Within rev-vdW-DF2, monoclinic TiNiP2S6 [C2] is found to have a mass per unit volume of 3.146 g cm⁻³, an average nearest-neighbor distance of 2.111 Å, a cell length a of 5.632 Å, a lattice parameter b of 10.72 Å, a c-axis lattice parameter of 6.533 Å and a conventional unit-cell parameter β of 105.1 °.

ScIn2P2Sb [P-6m2] was studied in PBE+D3(BJ), where its mass per unit volume equals 4.391 g cm⁻³, its average nearest-neighbor distance equals 2.671 Å, its cell length a equals 4.611 Å, its c-axis lattice parameter equals 9.410 Å and its mean distance between the antimony site and the 5 closest atoms equals 2.809 Å.

trigonal Cr2MnP3 [P-3m1] was studied in GGA-PBEsol, where its mass per unit volume equals 5.856 g cm⁻³, its average nearest-neighbor distance equals 2.288 Å, its cell length a equals 3.074 Å, its c-axis lattice parameter equals 17.46 Å and its mean distance between the phosphorus site and the 6 closest atoms equals 2.295 Å.

Within r²SCAN, trigonal Hf4Mo2CN5 [P-3m1] is found to have a mass per unit volume of 12.27 g cm⁻³, an average nearest-neighbor distance of 2.197 Å, a cell length a of 3.058 Å, a c-axis lattice parameter of 16.51 Å and a mean distance between the molybdenum site and the 6 closest atoms of 2.196 Å.

Within GGA-PBEsol, rhombohedral Cd2WGeO6 [R3] is found to have a mass per unit volume of 7.171 g cm⁻³, an average nearest-neighbor distance of 1.962 Å, a cell length a of 5.411 Å, a c-axis lattice parameter of 15.82 Å and a mean distance between the tungsten site and the 6 closest atoms of 1.967 Å.

Ba2ZrTiO6 [Fm-3m] (-0.5% uniaxial strain along [110]) was studied in LDA, where its mass per unit volume equals 6.410 g cm⁻³, its average nearest-neighbor distance equals 2.150 Å, its shortest O–neighbor distance in the first coordination shell equals 1.959 Å, its longest O bond length in the first coordination shell equals 2.084 Å and its average lateral strain equals 0.129 %.

Within PBE+D3(BJ), rhombohedral Bi2SeTe2 [R-3m] is found to have a mass per unit volume of 7.879 g cm⁻³, an average nearest-neighbor distance of 3.058 Å, a cell length a of 4.299 Å, a c-axis lattice parameter of 29.72 Å and a mean distance between the bismuth site and the 6 closest atoms of 3.068 Å. In the lab, it shows a density of 8.08 g/cm³ (kawazulite, calculated from X-ray cell) and a = 4.28, c = 29.86 Å.

Within LDA, orthorhombic CoNi2Si6 [Cmmm] is found to have a mass per unit volume of 5.080 g cm⁻³, an average nearest-neighbor distance of 2.289 Å, a cell length a of 5.319 Å, a lattice parameter b of 15.97 Å and a c-axis lattice parameter of 5.309 Å.

Within GGA-PBE, tetragonal LuBi2O4Cl [P4/mmm] is found to have a mass per unit volume of 8.459 g cm⁻³, an average nearest-neighbor distance of 2.407 Å, a cell length a of 3.873 Å, a c-axis lattice parameter of 9.062 Å and a mean distance between the lutetium site and the 8 closest atoms of 2.366 Å. Experiment gives it a = 3.823, c = 8.856 Å (powder X-ray diffraction).

Within GGA-PBE, trigonal LaLiO2 [P3m1] is found to have a mass per unit volume of 4.367 g cm⁻³, an average nearest-neighbor distance of 2.201 Å, a cell length a of 4.094 Å, a c-axis lattice parameter of 4.657 Å and a mean distance between the lithium site and the 5 closest atoms of 2.352 Å.

Re2Se3Te [P3m1] was studied in PBE+D3(BJ), where its mass per unit volume equals 9.992 g cm⁻³, its average nearest-neighbor distance equals 2.548 Å, its cell length a equals 3.315 Å, its c-axis lattice parameter equals 12.87 Å and its mean distance between the rhenium site and the 6 closest atoms equals 2.572 Å.

trigonal ordered PbGe0.5Sn0.5 [P3m1] was studied in GGA-PBE, where its mass per unit volume equals 7.105 g cm⁻³ and its average nearest-neighbor distance equals 2.809 Å.

Within GGA-PBEsol, monoclinic ordered CdS0.75Se0.25 [Pm] is found to have a mass per unit volume of 5.073 g cm⁻³, an average nearest-neighbor distance of 2.534 Å, a cell length a of 6.792 Å, a lattice parameter b of 4.167 Å, a c-axis lattice parameter of 7.225 Å and a conventional unit-cell parameter β of 90.04 °.

tetragonal TaGa3 [I4/mmm] was studied in GGA-PBEsol, where its mass per unit volume equals 10.52 g cm⁻³, its average nearest-neighbor distance equals 2.671 Å, its cell length a equals 3.777 Å, its c-axis lattice parameter equals 8.633 Å and its mean distance between the gallium site and the 12 closest atoms equals 2.802 Å. Experiment gives it a = 3.796, c = 8.704 Å (D022).

Within GGA-PBE, cubic TaAlCo4 [F-43m] is found to have a mass per unit volume of 10.11 g cm⁻³, an average nearest-neighbor distance of 2.466 Å, a cell length a of 6.629 Å and a mean distance between the aluminum site and the 16 closest atoms of 2.777 Å.

orthorhombic La2Zr2O7 (lanthanum zirconate) [Cmc2_1] was studied in GGA-PBEsol, where its mass per unit volume equals 5.923 g cm⁻³, its average nearest-neighbor distance equals 2.117 Å, its cell length a equals 4.054 Å, its lattice parameter b equals 27.52 Å, its c-axis lattice parameter equals 5.752 Å and its avg. 1NN shell distance (Zr site) equals 2.075 Å. In experiments on La2Zr2O7 (Fd-3m), the density is 5940 kg/m³, or 5.94 g/cm³.

trigonal TiTaAl2 [P3m1] was studied in GGA-PBE, where its mass per unit volume equals 6.842 g cm⁻³, its average nearest-neighbor distance equals 2.834 Å, its cell length a equals 2.940 Å, its c-axis lattice parameter equals 27.50 Å and its mean distance between the tantalum site and the 12 closest atoms equals 2.911 Å.

monoclinic PtAu3Sn4 [P2/m] was studied in GGA-PBEsol, where its mass per unit volume equals 11.99 g cm⁻³, its average nearest-neighbor distance equals 2.773 Å, its cell length a equals 5.603 Å, its lattice parameter b equals 4.246 Å, its c-axis lattice parameter equals 7.339 Å and its conventional unit-cell parameter β equals 90.33 °.

Ga5P2As3 [R3m] was studied in GGA-PBE, where its mass per unit volume equals 4.681 g cm⁻³, its average nearest-neighbor distance equals 2.424 Å, its cell length a equals 3.995 Å, its c-axis lattice parameter equals 48.93 Å and its mean distance between the gallium site and the 4 closest atoms equals 2.447 Å.

Within r2SCAN+D3(BJ), trigonal Se (selenium) [P3_221] is found to have a mass per unit volume of 4.606 g cm⁻³, an average nearest-neighbor distance of 2.352 Å, a c-axis lattice parameter of 4.859 Å and a mean distance between the selenium site and the 2 closest atoms of 2.352 Å. As measured, Se (phase not stated) has a density of 4800 kg/m³ (at STP).

Within GGA-PBE, tetragonal Pb2SnTiO6 [P4mm] is found to have a mass per unit volume of 8.125 g cm⁻³, an average nearest-neighbor distance of 2.066 Å, a cell length a of 5.669 Å, a c-axis lattice parameter of 4.306 Å and a mean distance between the tin site and the 5 closest atoms of 2.072 Å.

Within GGA-PBEsol, orthorhombic Ir3Ru2PtSi3 [Amm2] is found to have a mass per unit volume of 14.16 g cm⁻³, an average nearest-neighbor distance of 2.360 Å, a cell length a of 3.766 Å, a lattice parameter b of 10.29 Å, a c-axis lattice parameter of 6.402 Å and an avg. 1NN shell distance (Ir site) of 2.639 Å.

trigonal In2GaBi3 [P3m1] was studied in GGA-PBE, where its mass per unit volume equals 6.737 g cm⁻³, its average nearest-neighbor distance equals 2.883 Å, its cell length a equals 4.755 Å, its c-axis lattice parameter equals 23.32 Å and its mean distance between the bismuth site and the 4 closest atoms equals 2.915 Å.

Within r²SCAN, trigonal GaScBN3 [P3m1] is found to have a mass per unit volume of 4.393 g cm⁻³, an average nearest-neighbor distance of 1.783 Å, a cell length a of 3.082 Å, a c-axis lattice parameter of 7.695 Å and a mean distance between the scandium site and the 4 closest atoms of 2.021 Å.

Within GGA-PBE, monoclinic ordered Hf0.5Zr0.5NbO4 [Pm] is found to have a mass per unit volume of 7.138 g cm⁻³, an average nearest-neighbor distance of 2.083 Å, a cell length a of 5.402 Å, a lattice parameter b of 3.321 Å, a c-axis lattice parameter of 7.899 Å and a conventional unit-cell parameter β of 106.7 °.

cubic Ta4Co7Ge6 [Im-3m] was studied in GGA-PBE, where its mass per unit volume equals 11.31 g cm⁻³, its average nearest-neighbor distance equals 2.489 Å, its cell length a equals 7.729 Å and its mean distance between the tantalum site and the 12 closest atoms equals 2.754 Å.

cubic Co3S4 (tricobalt tetrasulfide) [Fd-3m] was studied in GGA-PBE, where its mass per unit volume equals 5.056 g cm⁻³, its average nearest-neighbor distance equals 2.165 Å, its cell length a equals 9.289 Å and its mean distance between the sulfur site and the 4 closest atoms equals 2.225 Å. In the lab, it shows a density of 4.86 g/cm³ (linneite, cubic) and a = 9.457 Å (linnaeite, spinel).

trigonal CrMnSeTe [P3m1] was studied in GGA-PBEsol (remark: doubtful: the run may have ended in a false, metastable or unconverged electronic or spin state), where its mass per unit volume equals 7.986 g cm⁻³, its average nearest-neighbor distance equals 2.359 Å, its cell length a equals 3.931 Å, its c-axis lattice parameter equals 4.872 Å and its mean distance between the manganese site and the 8 closest atoms equals 2.537 Å.

Within LDA, akimotoite (magnesium metasilicate) is found to have a mass per unit volume of 3.882 g cm⁻³, an average nearest-neighbor distance of 1.801 Å, a cell length a of 4.705 Å, a c-axis lattice parameter of 13.44 Å and a shortest Mg nearest-neighbor distance of 1.977 Å. Measurements on it find a density of 3.8 g/cm³ (ilmenite, 298 K) and a = 4.728, c = 13.559 Å (ilmenite type).

rhombohedral Cs4GaNbCl12 [R-3m] was studied in GGA-PBEsol, where its mass per unit volume equals 3.409 g cm⁻³, its average nearest-neighbor distance equals 2.594 Å, its cell length a equals 7.287 Å, its c-axis lattice parameter equals 35.59 Å and its mean distance between the niobium site and the 6 closest atoms equals 2.358 Å.

monoclinic TaSbO5 [P2/m] was studied in GGA-PBEsol, where its mass per unit volume equals 7.399 g cm⁻³, its average nearest-neighbor distance equals 1.948 Å, its cell length a equals 6.258 Å, its lattice parameter b equals 3.778 Å, its c-axis lattice parameter equals 7.277 Å and its conventional unit-cell parameter β equals 93.08 °.

K2NiF4-type Sr2MoO4 was studied in GGA-PBEsol, where its mass per unit volume equals 5.758 g cm⁻³, its average nearest-neighbor distance equals 2.120 Å, its cell length a equals 3.880 Å, its c-axis lattice parameter equals 12.84 Å and its mean distance between the molybdenum site and the 6 closest atoms equals 1.993 Å. As measured, it has a = 3.917, c = 12.859 Å (K2NiF4 type, tetragonal, powder X-ray diffraction).